DFT results

compound  space group  system  theory  remark  net magnetic moment [μB per atom]  lab value
tetragonal Fe3 Zn1  I4/mmm  -  GGA-PBEsol  -  1.73  -
cubic Co1 Ge1 Ir1 Sc1  F-43m  20 GPa  SCAN  -  0.25  -
rutile VO2  P42/mnm  -1.5% uniaxial strain along [110]  GGA-PBEsol  -  0.33  -
tetragonal Fe1 Pt3  I4/mmm  under biaxial strain of -0.75% in the (001) plane  GGA-PBEsol  -  0.94  unstrained Fe0.25Pt0.75 (alloy, Fm-3m): saturation moment per atom 0.94 μB (4.2 K, magnetization)
tetragonal C5 Cu1 N6 O1 Ru1  I4mm  -  HSE  -  0.07  -
monoclinic Co1 Ir3  C2/m  magnetic configuration: parallel  GGA-PBEsol  doubtful  0.30  -
orthorhombic Hf1 Ni4 Si4 V1  Cmmm  using the HfZrNi<sub>4</sub>Si<sub>4</sub> cell parameters  GGA-PBEsol  -  0.11  -
tetragonal Co5 Nb1 Ti4  P4/mmm  -  r²SCAN  doubtful  0.47  -
GdOH  R-3m  -1.5% biaxial strain in the (0001) plane  PBEsol+SOC  -  2.32  -
rhombohedral S2 Se2 Ta1 V1  R3m  using the TaMoS<sub>2</sub>Se<sub>2</sub> cell parameters  optB88-vdW  -  0.14  -
tetragonal Cd1 Fe2 Ti1  P4/mmm  -  BEEF-vdW  doubtful  0.48  -
Li3CeSb2  P-3m1  +1.2% shear strain between [11-20] and [1-100]  GGA-PBEsol  -  0.16  -